Relaxed structures from a DFT study of interstitial W in SiC (F-43m)

They can include metastable forms and reference structures, such as a clean host or a free molecule. Learned potentials proposed many of the starting structures, and made any amorphous part.

A periodic cell (C36Si36W, charge +6), relaxed in r2SCAN with forces of up to 0.15 eV/Å left:
73
Lattice="0 -4.3567 8.7134 8.7134 0 4.3567 -4.3567 8.7134 0" pbc="T T T"
C 1.102 1.079 1.068
C -1.106 3.254 1.077
Si 0.015 2.171 2.146
Si 2.168 0.02 2.201
Si 2.151 4.327 2.163
Si -2.173 4.35 2.168
Si 0.023 6.535 2.2
C 1.083 -1.089 3.247
C -1.062 1.045 3.207
C 3.261 1.076 3.261
C 1.077 3.246 3.259
C -1.103 5.439 3.257
C 3.21 5.406 3.295
C 1.09 7.62 3.27
Si 0.01 -0.022 4.331
Si 4.349 -0.007 4.347
Si 2.208 2.176 4.319
Si 0.062 4.416 4.28
Si -2.173 6.567 4.32
Si 8.637 0.057 4.415
Si 6.52 2.137 4.377
Si 4.335 4.333 4.36
Si 2.144 6.54 4.371
C 3.272 -1.105 5.43
C 1.134 1.048 5.399
C 5.436 1.067 5.443
C -1.075 3.284 5.406
C 3.251 3.26 5.428
C -3.295 5.48 5.396
C 3.267 7.602 5.436
C 1.078 5.431 5.455
C 5.404 5.416 5.475
Si -0.007 -2.189 6.535
Si 4.374 -2.16 6.51
Si 2.205 -0.038 6.516
Si 6.513 -0.033 6.499
W -2.186 2.161 6.523
Si 0.313 2.174 6.511
Si 4.325 2.157 6.484
Si 2.206 4.368 6.514
Si -2.175 4.664 6.517
Si 4.33 6.539 6.56
C 1.086 -1.096 7.601
C 5.456 -1.099 7.615
C -1.072 1.054 7.641
C 3.261 1.087 7.611
C -3.295 3.293 7.632
C 1.123 3.294 7.637
C 5.401 3.279 7.569
C 3.263 5.434 7.612
C -1.063 5.491 7.644
Si 6.528 2.164 8.384
Si 4.281 -0.082 8.631
Si 2.169 -2.165 8.724
Si 6.519 -2.223 8.679
Si 2.174 2.158 8.702
Si 0.006 4.364 8.717
Si 4.338 4.361 8.689
Si 0.06 -0.075 8.768
Si -2.186 2.183 9.021
C 5.429 -3.267 9.79
C 3.257 -1.093 9.807
C 7.641 -1.14 9.757
C 5.412 1.044 9.771
C 1.08 1.091 9.794
C -1.063 3.295 9.842
C 3.216 3.298 9.77
Si 4.319 -2.222 10.877
Si 6.515 -0.334 10.879
Si 4.03 2.182 10.898
Si 2.131 4.376 10.893
C 7.616 -3.275 11.963
C 5.403 -1.151 12.005

A periodic cell (C36Si36W, charge +5, atomic moments summing to 0.5 μB), relaxed in r2SCAN with forces of up to 0.24 eV/Å left:
73
Lattice="0 -4.3567 8.7134 8.7134 0 4.3567 -4.3567 8.7134 0" pbc="T T T"
C 1.101 1.077 1.071
C -1.098 3.251 1.083
Si 2.168 0.014 2.197
Si 0.014 2.166 2.153
Si -2.169 4.346 2.174
Si 2.155 4.323 2.165
Si 0.026 6.531 2.199
C 1.081 -1.088 3.249
C -1.065 1.04 3.207
C 1.084 3.241 3.248
C 3.261 1.075 3.259
C -1.095 5.436 3.258
C 3.207 5.402 3.293
C 1.09 7.622 3.27
Si 0.001 -0.021 4.338
Si 4.348 -0.009 4.347
Si 2.2 2.174 4.32
Si 0.065 4.396 4.288
Si -2.175 6.561 4.317
Si 8.644 0.05 4.408
Si 6.522 2.142 4.379
Si 4.34 4.339 4.358
Si 2.148 6.541 4.368
C 3.27 -1.108 5.43
C 1.129 1.047 5.398
C 5.433 1.068 5.444
C -1.056 3.315 5.402
C 3.251 3.26 5.423
C 1.083 5.435 5.45
C -3.304 5.491 5.393
C 3.266 7.601 5.436
C 5.408 5.41 5.48
Si -0.016 -2.187 6.535
Si 2.195 -0.04 6.514
Si 6.515 -0.033 6.5
Si 0.29 2.135 6.549
W -2.201 2.186 6.527
Si 4.322 2.161 6.487
Si 2.203 4.369 6.513
Si -2.163 4.663 6.498
Si 0.018 6.548 6.511
Si 4.333 6.538 6.557
C 1.085 -1.104 7.604
C 5.453 -1.098 7.612
C 3.252 1.084 7.606
C -3.306 3.317 7.632
C 1.123 3.298 7.632
C 5.4 3.282 7.567
C 3.26 5.437 7.613
C -1.061 5.494 7.647
C -1.011 1.075 7.654
Si 6.498 2.136 8.395
Si 4.284 -0.071 8.633
Si 2.17 -2.172 8.723
Si 6.515 -2.218 8.685
Si 2.169 2.161 8.699
Si 0.004 4.362 8.712
Si 4.338 4.364 8.69
Si 0.06 -0.068 8.765
Si -2.159 2.139 9
C 5.394 1.069 9.735
C 5.428 -3.269 9.792
C 3.259 -1.094 9.803
C 7.622 -1.128 9.771
C 1.088 1.087 9.799
C -1.067 3.287 9.838
C 3.217 3.294 9.773
Si 4.323 -2.218 10.878
Si 6.513 -0.281 10.899
Si 4.044 2.156 10.883
Si 2.135 4.374 10.892
C 7.611 -3.275 11.967
C 5.407 -1.145 12.005

A periodic cell (C36Si36W, charge +3, atomic moments summing to 0.6 μB), relaxed in r2SCAN with forces of up to 0.62 eV/Å left:
73
Lattice="0 -4.3567 8.7134 8.7134 0 4.3567 -4.3567 8.7134 0" pbc="T T T"
C 1.105 1.091 1.078
C -1.087 3.239 1.107
Si 2.183 0.011 2.173
Si 0.016 2.164 2.177
Si -2.166 4.319 2.213
Si 2.174 4.327 2.181
Si 0.059 6.536 2.214
C 1.094 -1.069 3.235
C -1.074 1.069 3.245
C 3.272 1.08 3.257
C 1.092 3.248 3.272
C -1.081 5.446 3.267
C 3.23 5.424 3.292
C 1.115 7.634 3.285
Si 0.01 -0.007 4.336
Si 2.211 2.173 4.335
Si 0.041 4.381 4.322
Si -2.167 6.586 4.307
Si 4.364 0.004 4.354
Si 8.621 0.1 4.395
Si 6.514 2.178 4.377
Si 4.357 4.354 4.362
Si 2.175 6.549 4.372
C 3.282 -1.093 5.432
C 1.127 1.055 5.414
C -1.066 3.274 5.419
C 3.27 3.263 5.436
C 1.093 5.44 5.444
C -3.301 5.537 5.365
C 3.275 7.625 5.441
C 5.442 1.086 5.452
C 5.43 5.386 5.509
Si -2.156 4.673 6.45
Si -0.009 -2.159 6.535
Si 4.386 -2.157 6.514
Si 2.2 -0.032 6.529
Si 6.528 -0.007 6.523
Si 0.204 2.182 6.492
Si 4.345 2.167 6.521
Si 2.203 4.368 6.516
Si 4.359 6.548 6.536
W -2.295 2.277 6.813
C -3.479 3.532 7.493
C 1.12 -1.123 7.621
C 5.458 -1.088 7.614
C 3.261 1.084 7.617
C 1.111 3.28 7.612
C 5.426 3.255 7.634
C -1.049 5.489 7.631
C 3.27 5.451 7.602
C -0.975 0.956 7.685
Si 6.529 2.151 8.572
Si 2.194 -2.179 8.723
Si 6.529 -2.199 8.683
Si 4.323 -0.043 8.671
Si 2.158 2.165 8.685
Si 0.011 4.357 8.702
Si 4.342 4.373 8.694
Si 0.075 -0.085 8.769
Si -1.935 1.944 9.06
C 3.185 3.309 9.744
C 5.434 -3.256 9.782
C 3.265 -1.093 9.806
C 7.636 -1.11 9.764
C 5.423 1.042 9.769
C 1.115 1.078 9.811
C -1.017 3.288 9.86
Si 4.061 2.136 10.794
Si 4.338 -2.2 10.881
Si 6.512 -0.212 10.865
Si 2.143 4.392 10.888
C 7.58 -3.218 11.966
C 5.416 -1.119 11.996

A periodic cell (C36Si36W, charge +6), relaxed in HSE06:
73
Lattice="0 -4.3567 8.7134 8.7134 0 4.3567 -4.3567 8.7134 0" pbc="T T T"
C 1.103 1.079 1.067
C -1.107 3.255 1.075
Si 0.015 2.171 2.143
Si 2.168 0.021 2.202
Si -2.173 4.35 2.167
Si 2.148 4.329 2.164
Si 0.024 6.534 2.201
C 1.083 -1.089 3.248
C -1.061 1.044 3.206
C 3.262 1.077 3.261
C 1.075 3.244 3.259
C -1.104 5.438 3.256
C 3.209 5.405 3.296
C 1.09 7.62 3.27
Si 0.01 -0.022 4.333
Si 4.35 -0.009 4.347
Si 2.207 2.176 4.318
Si 0.063 4.417 4.279
Si -2.171 6.567 4.32
Si 8.637 0.058 4.415
Si 6.521 2.135 4.377
Si 4.336 4.334 4.36
Si 2.142 6.54 4.372
C 3.273 -1.105 5.431
C 1.134 1.048 5.399
C 5.435 1.067 5.443
C -1.08 3.277 5.411
C 3.252 3.259 5.427
C -3.295 5.48 5.395
C 3.269 7.6 5.435
C 1.078 5.429 5.456
C 5.404 5.416 5.475
Si -0.007 -2.188 6.536
Si 4.375 -2.159 6.511
Si 2.206 -0.038 6.518
Si 6.515 -0.033 6.497
W -2.186 2.162 6.523
Si 0.313 2.175 6.51
Si 4.325 2.156 6.484
Si 2.208 4.369 6.514
Si -2.174 4.664 6.516
Si 4.331 6.539 6.561
C 1.085 -1.095 7.601
C 5.457 -1.097 7.615
C -1.078 1.06 7.635
C 3.261 1.088 7.612
C -3.289 3.286 7.628
C 1.123 3.295 7.637
C 5.401 3.279 7.568
C 3.264 5.434 7.614
C -1.062 5.49 7.645
Si 6.527 2.161 8.383
Si 4.281 -0.082 8.63
Si 2.169 -2.162 8.723
Si 6.517 -2.224 8.679
Si 2.173 2.158 8.702
Si 0.005 4.363 8.717
Si 4.339 4.36 8.69
Si 0.059 -0.075 8.768
Si -2.186 2.185 9.022
C 5.429 -3.268 9.79
C 3.257 -1.09 9.808
C 7.64 -1.14 9.756
C 1.079 1.091 9.793
C 5.416 1.053 9.777
C -1.062 3.296 9.844
C 3.216 3.298 9.77
Si 4.318 -2.222 10.876
Si 6.512 -0.333 10.878
Si 4.029 2.181 10.898
Si 2.13 4.376 10.894
C 7.616 -3.276 11.962
C 5.402 -1.152 12.005

A periodic cell (C36Si36W, charge +5, net moment 1 μB), relaxed in HSE06 with forces of up to 0.21 eV/Å left:
73
Lattice="0 -4.3567 8.7134 8.7134 0 4.3567 -4.3567 8.7134 0" pbc="T T T"
C 1.102 1.079 1.068
C -1.101 3.252 1.079
Si 0.013 2.167 2.147
Si 2.168 0.017 2.196
Si -2.17 4.343 2.174
Si 2.146 4.324 2.165
Si 0.023 6.529 2.203
C 1.081 -1.087 3.247
C -1.063 1.04 3.205
C 1.08 3.239 3.249
C 3.263 1.078 3.26
C -1.098 5.433 3.26
C 3.204 5.4 3.294
C 1.089 7.621 3.27
Si 0.003 -0.019 4.337
Si 4.348 -0.008 4.347
Si 2.197 2.173 4.32
Si 0.062 4.393 4.292
Si -2.174 6.563 4.317
Si 8.645 0.052 4.409
Si 6.525 2.14 4.376
Si 4.339 4.337 4.358
Si 2.144 6.538 4.37
C 3.271 -1.107 5.43
C 1.128 1.048 5.399
C 5.434 1.069 5.443
C -1.067 3.31 5.408
C 3.249 3.26 5.424
C -3.304 5.49 5.39
C 3.268 7.597 5.433
C 1.08 5.433 5.453
C 5.409 5.408 5.479
Si -0.011 -2.188 6.536
Si 4.377 -2.16 6.513
Si 2.198 -0.038 6.516
Si 6.518 -0.034 6.497
W -2.204 2.187 6.525
Si 4.321 2.16 6.486
Si 2.201 4.367 6.514
Si -2.152 4.666 6.486
Si 0.286 2.127 6.559
Si 4.335 6.537 6.557
C 1.085 -1.1 7.603
C 5.456 -1.094 7.614
C -1.017 1.077 7.642
C 3.253 1.087 7.609
C -3.3 3.305 7.63
C 1.121 3.298 7.633
C 5.398 3.28 7.567
C 3.261 5.436 7.612
C -1.061 5.495 7.647
Si 6.498 2.134 8.394
Si 4.285 -0.071 8.634
Si 2.17 -2.166 8.722
Si 6.515 -2.218 8.684
Si 2.167 2.162 8.702
Si 0.003 4.363 8.714
Si 4.338 4.363 8.689
Si 0.057 -0.065 8.762
Si -2.157 2.139 9.003
C 5.407 1.072 9.74
C 5.428 -3.268 9.792
C 3.258 -1.09 9.805
C 7.628 -1.133 9.766
C 1.083 1.089 9.799
C -1.066 3.289 9.841
C 3.216 3.296 9.773
Si 4.323 -2.215 10.876
Si 6.524 -0.287 10.899
Si 4.036 2.159 10.888
Si 2.133 4.375 10.895
C 7.615 -3.276 11.964
C 5.408 -1.143 12.004

A periodic cell (C36Si36W, net moment 2 μB), relaxed in HSE06 with forces of up to 0.19 eV/Å left:
73
Lattice="0 -4.3567 8.7134 8.7134 0 4.3567 -4.3567 8.7134 0" pbc="T T T"
Si -0.036 0.109 0.082
C 1.104 1.136 1.136
C -1.085 3.248 1.104
Si 2.183 0.023 2.189
Si 0.006 2.186 2.203
Si -2.165 4.332 2.202
Si 2.149 4.311 2.177
Si 0.045 6.533 2.201
C 1.09 -1.071 3.244
C -1.078 1.068 3.25
C 3.276 1.089 3.272
C 1.08 3.254 3.278
C 3.192 5.387 3.285
C -1.076 5.453 3.253
C 1.114 7.629 3.281
Si -0.001 -0.005 4.349
Si 2.189 2.179 4.348
Si 0.028 4.381 4.345
Si 4.364 4.367 4.348
Si -2.167 6.568 4.309
Si 4.367 0.003 4.354
Si 6.526 2.171 4.375
Si 2.189 6.546 4.364
C 3.28 -1.094 5.424
C 1.106 1.063 5.417
C -1.019 3.303 5.389
C 3.269 3.267 5.436
C -3.278 5.516 5.375
C 1.109 5.455 5.436
C 3.278 7.627 5.447
C 5.446 1.08 5.454
C 5.428 5.404 5.511
Si 0.004 -2.183 6.532
Si 2.178 -0.028 6.515
Si 6.534 -0.009 6.533
Si 0.101 2.177 6.503
Si 4.34 2.166 6.52
Si 2.19 4.363 6.52
Si -2.128 4.636 6.498
Si 4.352 6.541 6.547
Si 0.044 6.558 6.506
W -2.421 2.296 6.715
C 1.109 -1.125 7.619
C 5.462 -1.102 7.599
C -0.973 0.995 7.643
C 3.246 1.07 7.591
C 1.085 3.277 7.604
C 5.426 3.254 7.613
C 3.27 5.436 7.619
C -1.006 5.53 7.633
C -3.193 3.691 7.731
Si 6.538 2.175 8.604
Si 2.192 -2.184 8.723
Si 6.531 -2.196 8.695
Si 4.324 -0.06 8.655
Si 0.035 -0.049 8.726
Si 2.142 2.159 8.669
Si 4.363 4.346 8.716
Si 0.004 4.361 8.7
Si -2.036 2.045 8.976
C 5.406 0.938 9.686
C 3.19 3.274 9.739
C 5.447 -3.269 9.797
C 3.258 -1.106 9.804
C 7.636 -1.119 9.778
C 1.099 1.072 9.802
C -1.031 3.293 9.867
Si 4.062 1.966 10.685
Si 4.347 -2.195 10.883
Si 6.522 -0.157 10.883
Si 2.17 4.364 10.891
C 7.604 -3.249 11.978
C 5.426 -1.126 12

A periodic cell (C36Si36W), relaxed in HSE06 with forces of up to 0.20 eV/Å left:
73
Lattice="0 -4.3567 8.7134 8.7134 0 4.3567 -4.3567 8.7134 0" pbc="T T T"
Si -0.08 0.144 0.084
C 1.104 1.128 1.122
C -1.084 3.242 1.113
Si 2.186 0.015 2.182
Si 0.009 2.178 2.202
Si -2.165 4.321 2.219
Si 2.155 4.309 2.176
Si 0.05 6.528 2.209
C 1.091 -1.068 3.243
C -1.073 1.068 3.249
C 3.275 1.086 3.265
C 1.095 3.241 3.264
C -1.071 5.446 3.266
C 3.192 5.386 3.279
C 1.115 7.631 3.283
Si 2.194 2.176 4.349
Si 0.038 4.353 4.332
Si 4.371 4.375 4.345
Si -2.166 6.576 4.308
Si -0.004 -0.002 4.351
Si 4.367 0.007 4.353
Si 6.513 2.19 4.373
Si 2.185 6.537 4.355
C 3.281 -1.088 5.425
C 1.105 1.068 5.419
C -1.022 3.286 5.382
C 3.272 3.27 5.436
C 1.103 5.441 5.431
C -3.282 5.533 5.38
C 3.283 7.623 5.439
C 5.445 1.085 5.454
C 5.445 5.389 5.523
Si -2.077 4.644 6.428
Si -0.009 -2.156 6.529
Si 2.177 -0.022 6.52
Si 6.535 -0.006 6.534
Si 0.107 2.163 6.54
Si 4.338 2.168 6.528
Si 2.194 4.363 6.525
Si 4.364 6.536 6.546
Si 0.041 6.556 6.502
W -2.425 2.367 6.768
C 1.115 -1.127 7.621
C 5.463 -1.107 7.59
C -0.951 0.963 7.638
C 3.243 1.07 7.599
C 1.093 3.282 7.614
C 5.421 3.256 7.625
C 3.274 5.442 7.622
C -1.022 5.526 7.627
C -3.302 3.663 7.696
Si 6.502 2.141 8.604
Si 2.195 -2.177 8.721
Si 6.531 -2.188 8.698
Si 0.041 -0.061 8.73
Si 4.337 -0.055 8.653
Si 2.144 2.158 8.679
Si 4.359 4.349 8.721
Si -0.001 4.356 8.7
Si -1.988 1.984 8.973
C 5.428 0.945 9.656
C 5.442 -3.267 9.792
C 3.262 -1.105 9.799
C 7.621 -1.098 9.784
C 1.101 1.066 9.809
C 3.198 3.268 9.755
C -1.03 3.277 9.865
Si 4.097 1.968 10.704
Si 4.347 -2.191 10.881
Si 6.503 -0.107 10.899
Si 2.166 4.367 10.887
C 7.585 -3.223 11.972
C 5.416 -1.116 11.996

A periodic cell (C36Si36W, charge -1, net moment 3 μB), relaxed in HSE06 with forces of up to 0.18 eV/Å left:
73
Lattice="0 -4.3567 8.7134 8.7134 0 4.3567 -4.3567 8.7134 0" pbc="T T T"
C 1.1 1.092 1.102
C -1.078 3.246 1.102
Si 2.186 0.003 2.178
Si 0.022 2.168 2.178
Si -2.159 4.348 2.173
Si 0.033 6.526 2.179
C 1.103 -1.098 3.246
C -1.062 1.014 3.188
C 1.141 3.252 3.219
C -1.071 5.441 3.246
C 3.288 1.074 3.252
C 3.244 5.422 3.284
C 1.111 7.618 3.264
Si 0.004 -0.017 4.34
Si 4.368 -0.013 4.344
Si 2.205 2.166 4.323
Si 0.075 4.363 4.288
Si 4.366 4.359 4.344
Si -2.163 6.531 4.332
Si 8.655 0.046 4.412
Si 6.526 2.179 4.367
Si 2.187 6.535 4.363
C -0.835 3.122 5.186
C 3.296 -1.123 5.426
C 1.17 1.012 5.399
C 5.442 1.072 5.442
C 3.269 3.258 5.423
C 1.11 5.435 5.435
C -3.312 5.517 5.409
C 5.44 5.423 5.464
C 3.244 7.606 5.459
Si -0.024 -2.156 6.54
Si 2.211 -0.052 6.521
Si 6.518 -0.043 6.516
Si 0.226 2.113 6.525
Si 4.34 2.161 6.509
W -2.122 2.373 6.48
Si 2.206 4.357 6.519
Si 0.019 6.513 6.514
Si 4.355 6.532 6.536
Si -2.368 4.646 6.721
C 1.109 -1.115 7.623
C 5.444 -1.117 7.604
C 3.263 1.065 7.599
C 1.144 3.27 7.624
C 5.426 3.267 7.571
C 3.282 5.431 7.617
C -1.008 0.968 7.666
C -3.424 3.339 7.748
C -1.054 5.506 7.665
Si 6.535 2.118 8.488
Si 2.184 -2.174 8.737
Si 6.533 -2.199 8.691
Si 0.034 -0.034 8.732
Si 4.346 -0.035 8.682
Si 2.192 2.156 8.702
Si 0.002 4.34 8.683
Si 4.376 4.344 8.714
Si -2.13 2.149 8.86
C 5.381 0.989 9.738
C 5.445 -3.277 9.785
C 3.276 -1.096 9.797
C 7.619 -1.102 9.771
C 1.119 1.076 9.807
C -1.048 3.279 9.831
C 3.238 3.283 9.779
Si 4.358 -2.193 10.872
Si 6.529 -0.108 10.885
Si 2.206 -0.017 10.874
Si 4.201 2.166 10.876
Si 2.171 4.372 10.887
C 7.596 -3.245 11.983
C 5.426 -1.113 11.988

A periodic cell (C36Si36W, charge -1, net moment 1 μB), relaxed in HSE06 with forces of up to 0.24 eV/Å left:
73
Lattice="0 -4.3567 8.7134 8.7134 0 4.3567 -4.3567 8.7134 0" pbc="T T T"
C 1.077 1.088 1.099
C -1.086 3.246 1.096
Si 2.176 0.003 2.17
Si 0.001 2.172 2.176
Si -2.169 4.344 2.162
Si 0.025 6.528 2.175
C 1.094 -1.09 3.247
C -1.094 1.038 3.2
C 3.284 1.073 3.246
C 1.132 3.248 3.21
C -1.078 5.435 3.254
C 3.259 5.43 3.275
C 1.106 7.618 3.257
Si -0.007 -0.002 4.346
Si 4.364 -0.019 4.337
Si 2.191 2.16 4.319
Si 0.123 4.391 4.274
Si 4.36 4.354 4.348
Si -2.172 6.543 4.335
Si 8.668 0.025 4.398
Si 6.524 2.178 4.364
Si 2.196 6.546 4.356
C 3.3 -1.129 5.425
C 1.188 0.992 5.408
C 5.434 1.068 5.433
C -0.64 3.21 5.359
C 3.247 3.255 5.408
C -3.324 5.535 5.414
C 1.126 5.457 5.437
C 5.446 5.427 5.451
C 3.248 7.611 5.455
W -2.006 2.386 6.34
Si -0.032 -2.139 6.539
Si 2.216 -0.07 6.523
Si 6.51 -0.046 6.509
Si 4.315 2.157 6.481
Si 2.206 4.353 6.524
Si 0.014 6.51 6.514
Si 4.357 6.536 6.53
Si 0.303 2.088 6.582
Si -2.388 4.605 6.681
C 5.385 3.272 7.527
C 1.1 -1.113 7.63
C 5.434 -1.12 7.602
C 3.261 1.06 7.603
C 3.286 5.436 7.615
C -1.014 0.998 7.683
C 1.189 3.267 7.67
C -1.081 5.485 7.654
C -3.389 3.286 7.777
Si 6.351 2.039 8.465
Si 2.17 -2.183 8.737
Si 6.533 -2.195 8.685
Si 4.326 -0.054 8.691
Si 0.024 -0.028 8.735
Si 2.22 2.159 8.738
Si 0.006 4.335 8.687
Si 4.383 4.34 8.719
Si -2.17 2.196 8.819
C 5.445 -3.272 9.783
C 3.263 -1.114 9.793
C 7.612 -1.097 9.766
C 5.322 0.961 9.784
C 1.115 1.075 9.813
C -1.057 3.281 9.82
C 3.262 3.289 9.802
Si 4.359 -2.191 10.871
Si 6.526 -0.107 10.876
Si 2.211 -0.018 10.872
Si 4.263 2.2 10.892
Si 2.173 4.37 10.886
C 7.603 -3.247 11.983
C 5.428 -1.11 11.991

A periodic cell (C36Si36W, charge +1, net moment 3 μB), relaxed in HSE06 with forces of up to 0.20 eV/Å left:
73
Lattice="0 -4.3567 8.7134 8.7134 0 4.3567 -4.3567 8.7134 0" pbc="T T T"
Si -0.013 0.083 0.089
C 1.105 1.138 1.135
C -1.094 3.257 1.098
Si 2.188 0.033 2.206
Si 0.008 2.192 2.19
Si 2.149 4.313 2.172
Si -2.172 4.35 2.181
Si 0.049 6.536 2.212
C -1.072 1.062 3.231
C 1.093 -1.079 3.254
C 3.28 1.095 3.28
C 1.079 3.253 3.275
C -1.084 5.449 3.258
C 3.204 5.388 3.271
C 1.118 7.627 3.286
Si 0.003 -0.005 4.345
Si 2.194 2.185 4.345
Si 0.028 4.378 4.33
Si 4.365 4.368 4.344
Si -2.169 6.556 4.328
Si 4.367 0 4.356
Si 6.531 2.163 4.371
Si 2.192 6.54 4.357
C 3.278 -1.1 5.428
C 1.114 1.063 5.412
C -1.03 3.284 5.394
C 3.268 3.275 5.432
C 1.101 5.442 5.432
C -3.284 5.491 5.414
C 3.278 7.619 5.446
C 5.446 1.08 5.45
C 5.429 5.432 5.488
Si -0.002 -2.177 6.54
Si 2.182 -0.027 6.512
Si 6.53 -0.018 6.519
Si 0.139 2.167 6.511
Si 4.334 2.168 6.506
Si 2.194 4.367 6.52
Si -2.146 4.626 6.549
Si 0.04 6.551 6.503
W -2.386 2.272 6.626
Si 4.348 6.54 6.553
C 1.095 -1.103 7.619
C 5.46 -1.11 7.59
C -1.021 1.041 7.648
C 3.243 1.074 7.585
C 1.089 3.286 7.609
C 5.419 3.27 7.587
C 3.273 5.437 7.625
C -1.018 5.53 7.647
C -3.094 3.534 7.902
Si 6.51 2.149 8.533
Si 4.31 -0.07 8.636
Si 2.182 -2.166 8.733
Si 6.532 -2.195 8.694
Si 0.016 -0.033 8.731
Si 2.143 2.16 8.672
Si 4.359 4.344 8.716
Si 0.018 4.373 8.72
Si -2.14 2.214 8.987
C 5.402 0.935 9.647
C 3.193 3.276 9.741
C 5.458 -3.261 9.805
C 3.259 -1.105 9.804
C 7.64 -1.116 9.777
C 1.09 1.077 9.801
C -1.008 3.309 9.893
Si 4.07 1.957 10.658
Si 4.346 -2.196 10.884
Si 6.517 -0.173 10.872
Si 2.176 4.361 10.897
C 7.626 -3.266 11.984
C 5.429 -1.126 11.996

A periodic cell (C36Si36W, charge +3, net moment 3 μB), relaxed in HSE06 with forces of up to 0.20 eV/Å left:
73
Lattice="0 -4.3567 8.7134 8.7134 0 4.3567 -4.3567 8.7134 0" pbc="T T T"
C 1.108 1.093 1.082
C -1.087 3.25 1.104
Si 2.18 0.018 2.192
Si 0.015 2.17 2.174
Si -2.163 4.33 2.208
Si 2.162 4.322 2.176
Si 0.052 6.535 2.218
C 1.09 -1.071 3.249
C -1.068 1.062 3.237
C 3.271 1.085 3.265
C 1.093 3.245 3.262
C -1.081 5.449 3.265
C 3.214 5.41 3.293
C 1.11 7.635 3.284
Si 0.005 -0.005 4.348
Si 2.202 2.177 4.339
Si 0.053 4.383 4.312
Si -2.166 6.58 4.315
Si 4.361 0.005 4.356
Si 8.633 0.087 4.414
Si 6.521 2.172 4.38
Si 4.356 4.353 4.359
Si 2.17 6.546 4.372
C 3.28 -1.093 5.434
C 1.123 1.062 5.419
C -1.051 3.294 5.375
C 3.264 3.268 5.435
C 1.095 5.443 5.445
C -3.293 5.516 5.387
C 3.275 7.618 5.445
C 5.443 1.083 5.453
C 5.43 5.405 5.502
Si -2.101 4.666 6.439
Si -0.006 -2.166 6.538
Si 4.392 -2.153 6.514
Si 2.197 -0.025 6.526
Si 6.529 -0.012 6.523
Si 0.198 2.165 6.533
Si 4.336 2.169 6.513
Si 2.201 4.371 6.52
Si 4.353 6.546 6.555
W -2.278 2.266 6.674
C 1.108 -1.109 7.616
C 5.462 -1.093 7.612
C 3.257 1.084 7.614
C 1.11 3.291 7.622
C 5.413 3.271 7.606
C -3.384 3.425 7.614
C 3.269 5.447 7.616
C -1.044 5.504 7.639
C -0.992 0.991 7.663
Si 6.522 2.16 8.52
Si 2.188 -2.168 8.723
Si 6.527 -2.197 8.694
Si 4.324 -0.051 8.658
Si 2.159 2.166 8.689
Si 0.01 4.362 8.708
Si 4.346 4.366 8.7
Si 0.061 -0.067 8.758
Si -2.013 2.027 9.034
C 5.407 1.036 9.728
C 5.435 -3.258 9.793
C 3.265 -1.09 9.805
C 7.632 -1.112 9.775
C 1.102 1.083 9.811
C 3.199 3.302 9.762
C -1.035 3.291 9.861
Si 4.053 2.091 10.788
Si 4.336 -2.196 10.883
Si 6.532 -0.204 10.904
Si 2.147 4.385 10.894
C 7.601 -3.24 11.971
C 5.415 -1.123 12.002

A periodic cell (C36Si36W, charge +4), relaxed in DD-RSH-CAM with forces of up to 0.38 eV/Å left:
73
Lattice="0 -4.3567 8.7134 8.7134 0 4.3567 -4.3567 8.7134 0" pbc="T T T"
C 1.108 1.055 1.079
C -1.104 3.259 1.074
Si 0.061 2.215 2.086
Si -2.177 4.372 2.138
Si 2.219 -0.022 2.15
Si 0.019 6.516 2.173
C -1.089 1.063 3.023
C 1.232 -1.256 3.177
C -1.04 5.365 3.247
C 3.255 1.058 3.269
C 1.098 3.23 3.256
C 3.259 5.423 3.261
C 1.083 7.608 3.27
Si 4.344 -0.023 4.345
Si 2.192 2.167 4.325
Si 0.046 4.327 4.329
Si -2.067 6.411 4.344
Si 2.165 6.51 4.341
Si 6.53 2.141 4.376
Si 4.325 4.345 4.367
Si 4.349 8.702 4.366
Si 0.478 -0.492 4.55
W -1.09 1.079 4.84
C 3.258 -1.115 5.445
C 5.415 1.08 5.441
C 3.231 3.253 5.436
C -3.271 5.434 5.443
C 1.079 5.426 5.437
C 5.438 5.431 5.413
C 3.264 7.596 5.43
C 1.073 1.061 5.461
C -1.093 3.229 5.46
Si 6.463 -0.079 6.444
Si 4.308 2.167 6.505
Si 2.176 4.37 6.519
Si -0.007 6.508 6.53
Si 4.346 6.498 6.495
Si 0.018 -2.215 6.602
Si 2.211 -0.048 6.594
Si -2.201 4.369 6.595
Si 0.069 2.227 6.715
C 5.291 3.406 7.531
C 1.093 -1.11 7.65
C 5.422 -1.088 7.62
C -1.089 1.082 7.643
C 3.268 1.091 7.636
C -3.272 3.261 7.64
C -1.08 5.429 7.628
C 3.213 5.506 7.61
C 1.14 3.303 7.671
Si 2.199 -2.201 8.722
Si 6.481 -2.174 8.699
Si 0.017 -0.013 8.735
Si 4.335 -0.023 8.701
Si -2.191 2.188 8.732
Si 2.197 2.167 8.745
Si 0.005 4.365 8.739
Si 4.239 4.457 8.705
Si 6.051 2.649 8.905
C 5.446 -3.265 9.815
C 3.277 -1.101 9.805
C 7.625 -1.077 9.82
C 1.099 1.075 9.802
C 5.462 1.092 9.813
C -1.067 3.245 9.791
C 3.273 3.274 9.812
Si 4.335 -2.208 10.891
Si 2.188 -0.012 10.881
Si 2.164 4.349 10.905
Si 4.32 2.2 10.951
Si 6.468 -0.068 11.074
C 7.615 -3.283 11.99
C 5.395 -1.149 12.023
